brownmillerite Al2Ca2O5 was studied in r2SCAN, where its theoretical density equals 3.490 g cm⁻³, its nearest-neighbor distance averaged over all atoms equals 1.924 Å, its unit cell dimension a equals 14.40 Å, its lattice parameter b equals 5.410 Å, its lattice constant c equals 5.233 Å and its average distance d_avg from Al to the 4 nearest atoms equals 1.827 Å. In experiments on Al2Ca2O5 (Ima2), the density is 3480 kg/m³, or 3.48 g/cm³ (orthorhombic, prepared at 2500 MPa, X-ray density) and a = 14.469 Å (powder, Rietveld refinement, on the paper's own axes).